Calculated properties

Compound & Symmetry & Case & measured & Method & Remark & Calculated VBM–CBM gap [eV] \\
\hline
InSeS & P21/c & - & - & MS-B86bl & - & 1.7 \\
CoPdCu2N & P4/mmm & - & - & SCAN+rVV10 & - & 0.0 \\
yttrium platinum borocarbide (YPt2B2C) & I4/mmm & - & band gap 0 eV (LuNi2B2C type, a metal, no gap) & HSE12 & - & 0.0 \\
Ga5AlP6 & C222 & - & - & r2SCAN0 & - & 3.0 \\
TaW4Mo & P-3m1 & - & - & PBEsol & - & 0.0 \\
wurtzite CdTe & P63mc & +4.5% shear strain between [11-20] and [1-100] & CdTe (P63mc): band gap 1.47 eV (film, UV-Vis absorption) & AM05 & - & 0.6 \\
TiPtS2Se2 & P-3m1 & - & - & LDA (VWN) & - & 0.0 \\
K2PdSe2 & Immm & - & - & B3PW91 & - & 2.0 \\
LiInSSe & I212121 & ε_[100] = +1.5%, uniaxial & - & HSE06 & - & 2.9 \\
CsAgTe & P-6m2 & - & - & HSE06 & - & 1.3 \\
FeMn2Pt2Ni4 & Immm & - & - & HSE06 & not the ground state; doubtful: it relaxed to a cell whose proportions differ from the given one's by over 8% & 0.0 \\
WTiZr2S8 & C2/m & - & - & r²SCAN & - & 0.0 \\
KCd2BO3BrCl & R3 & - & - & Hartree-Fock & - & 11.1 \\
TiMo2Ru3 & P4/mmm & at the lattice parameters of TiTa2Ru3 & - & HSEsol & - & 0.0 \\
MgFePt2 & P4/mmm & - & - & PBEsol+SOC & - & 0.0 \\
Au6BSn2 & Fm-3m & - & - & HSE12 & - & 0.0 \\
Y3AlN & Pm-3m & ε_biax = +1.6% in the (111) plane, all other strains zero & - & HSE06 & - & 0.0 \\
HgAlTeBr & P3m1 & - & - & DD-r2SCANH & - & 3.3 \\
orthorhombic lanthanum gallium oxide & - & - & band gap 4.4 eV & PBEsol & - & 3.7 \\
MgCdZn2Se4 & I-42m & - & - & HLE17 & - & 2.3 \\
Ba3SrHf2Se8 & C2 & - & - & PBEsol & - & 2.4 \\
MgGaAlSeS2Te & P1 & +0.8% biaxial strain in the (001) plane & - & HSE06 & - & 2.9 \\
In4Al3P6Bi & Cm & - & - & r2SCAN+D3(BJ)-ATM & - & 0.9 \\
K2BaSnI6 & R3 & - & - & HSE06 & - & 3.6 \\